DFT results

crystal & space group & system & method & remark & result & observed \\
\hline
InGaAsSb & #11 & - & TM & doubtful: it includes the strain energy of another functional's geometry & formation energy 0.0 eV per atom & - \\
Mg$_{4}$ZnTe$_{5}$ & #160 & - & HSE06 hybrid DFT & without LO-TO splitting & maximum zone-center phonon frequency (no LO-TO splitting) 287 cm⁻¹ & - \\
NaIn2I3 & Immm & - & BLYP & - & calculated energy gap 2.1 eV & - \\
stannite Cu$_{2}$CdGeS$_{4}$ & - & - & DFT-LDA & - & electron effective mass m* 0.07 m₀ & - \\
Co$_{2}$InGe$_{2}$ & #164 & - & DFT (PBEsol) & - & elastic stiffness c33 355.5 GPa; elastic stiffness c44 48.01 GPa; Voigt-Reuss-Hill Poisson ratio ν$_{VRH}$ 0.345; longitudinal sound speed in the polycrystalline material 4.846 km/s; speed of sound (shear waves, polycrystal) 2.358 km/s; Debye temperature from elastic constants 320.5 K & - \\
MoNi3 & Pmmm & - & PET-OMat-S (machine-learned potential) & without LO-TO splitting & maximum zone-center phonon frequency (no LO-TO splitting) 262 cm⁻¹ & - \\
Zr$_{2}$N & #136 & - & r2SCAN meta-GGA & - & frequency of the lowest Γ-point optical mode (negative values denote imaginary frequencies) 53.63 cm⁻¹ & - \\
LiSbTe2 & R-3m & - & DFT (PBEsol) & without LO-TO splitting & maximum zone-center phonon frequency (no LO-TO splitting) 219 cm⁻¹ & - \\
ScPtNiGa & #187 & - & HSE06 hybrid DFT & - & calculated energy gap 0.0 eV & - \\
TiFeO3 & Amm2 & - & CHGNet 0.3.0 (machine-learned potential) & - & V/N 12 Å³/atom & TiFeO3 (R-3): volume = 10.53 Å³/atom (diffraction) \\
Sr$_{2}$ZnAl & #160 & - & HISS+SOC & - & near-Fermi-level density of states (DOS, window half-width ≈ 0.2 eV) 0.780 states/eV per atom; Fermi-surface average of v$_{F}$ 4.058 10⁵ m/s & - \\
HfTiSi & P4/nmm & +1.6% uniaxial strain along [110] & MACE-MPA-0 (machine-learned potential) & - & frequency of the lowest Γ-point optical mode (negative values denote imaginary frequencies) 92.14 cm⁻¹ & - \\
K$_{2}$PtS$_{2}$ & #71 & - & HSE06@PBE & - & calculated smallest direct gap 3.078 eV & - \\
La$_{4}$CuIn$_{3}$ & #25 & +1% uniaxial strain along [010] & HISS+SOC & - & near-Fermi-level density of states (DOS, window half-width ≈ 0.2 eV) 0.662 states/eV per atom & - \\
MgZnO2 & P-4m2 & at 10 GPa & PBEsol on HSE06 bands + spin-orbit coupling & - & directionally averaged electron mobility at 300 K 175.8 cm²/Vs; electron mobility (⊥ c, 300 K) 178.6 cm²/Vs; μ$_{n}$ (∥ c, T = 300 K) 170.3 cm²/Vs & - \\
Ag$_{2}$MgSnCl$_{6}$ & #146 & - & r2SCAN meta-GGA & - & calculated smallest direct gap 3.666 eV & - \\
Ni$_{4}$Ag & #166 & - & PET-OMat-S (machine-learned potential) & - & V/N 12 Å³/atom & - \\
Be$_{2}$Zn$_{2}$TeS$_{3}$ & #6 & - & DFT (PBEsol) & - & G$_{VRH}$ 42.10 GPa; Young's modulus E in the Hill approximation 106.7 GPa; largest normal-mode wavenumber at the simulation cell's Brillouin-zone center 574.4 cm⁻¹; formation energy referenced to the Pmn21 phases of BeZnTe$_{2}$ and BeZnS$_{2}$ 46.15 meV atom⁻¹; Voigt-Reuss-Hill Poisson ratio ν$_{VRH}$ 0.268; longitudinal sound speed in the polycrystalline material 5.627 km/s & - \\
ZrVB4 & Immm & - & r2SCAN meta-GGA & - & λ$_{e}$-ph 0.352; electronic mean free path at T = 300 K 7.812 nm & - \\
SrZn$_{3}$Si & #107 & - & HSE06 hybrid DFT & doubtful & near-Fermi-level density of states (DOS, window half-width ≈ 0.2 eV) 0.249 states/eV per atom & - \\
Ta$_{2}$Nb$_{4}$C$_{3}$N$_{3}$ & #156 & - & HSE06 hybrid DFT & - & calculated energy gap 0.0 eV & - \\
Ba$_{2}$CoGa & #160 & - & SevenNet-l3i5 (machine-learned potential) & - & V/N 36 Å³/atom & - \\
H$_{2}$InCl$_{5}$ & #1 & - & DFT-LDA & - & frequency of the lowest Γ-point optical mode (negative values denote imaginary frequencies) 60.11 cm⁻¹ & - \\
PbZn$_{4}$SSe$_{4}$ & #160 & - & r2SCAN+rVV10 & - & V/N 24 Å³/atom & - \\
Co3InN & Pm-3m & - & HSE06 hybrid DFT & without LO-TO splitting & maximum zone-center phonon frequency (no LO-TO splitting) 580 cm⁻¹ & - \\
KH$_{2}$N & #11 & - & SCAN+rVV10 & - & V/N 13 Å³/atom & volume = 13.86 Å³/atom (diffraction) \\
Pt$_{7}$Te & #225 & - & PET-MAD-S 1.6 (machine-learned potential) & - & G$_{VRH}$ 27.36 GPa; Young's modulus E in the Hill approximation 78.57 GPa; elastic stiffness c11 229.5 GPa; elastic stiffness c12 193.0 GPa; elastic stiffness c44 35.89 GPa; Voigt-Reuss-Hill Poisson ratio ν$_{VRH}$ 0.436 & - \\
ZrS$_{2}$ & #227 & - & DFT-LDA & - & Voigt-Reuss-Hill Poisson ratio ν$_{VRH}$ 0.233; longitudinal sound speed in the polycrystalline material 4.611 km/s; speed of sound (shear waves, polycrystal) 2.721 km/s; Debye temperature from elastic constants 320.2 K & - \\
ZrGe$_{2}$CuN & #123 & - & PET-OMAD-S (machine-learned potential) & - & formation energy 0.0 eV per atom & - \\
W$_{2}$IrCo & #139 & - & MACE-MPA-0 (machine-learned potential) & - & K$_{0}$ 319 GPa & - \\
PbTa2O6 & P4/mmm & +2.25% uniaxial strain along [001], other dimensions held & DFT (PBEsol) & - & ΔE vs. the undeformed cell 7.859 meV atom⁻¹; applied uniaxial stress (σ > 0 for tension) 7.708 GPa & - \\
Be2Zn2TeSe3 & Pm & +1% biaxial strain in the (100) plane & PET-MAD-S 1.6 (machine-learned potential) & - & ΔE vs. the undeformed cell 1.813 meV atom⁻¹; direction-averaged in-plane stress σ$_{ip}$ (positive for tension) 1.347 GPa & - \\